First-principles data

HSE06 with spin-orbit coupling predicts that Ag2CdSiS4 in Pmn21 has a calculated energy gap of 2.20 eV. When Ag2CdSiS4 (Pmn21) is measured, the band gap is 2.56 eV (powder, diffuse reflectance).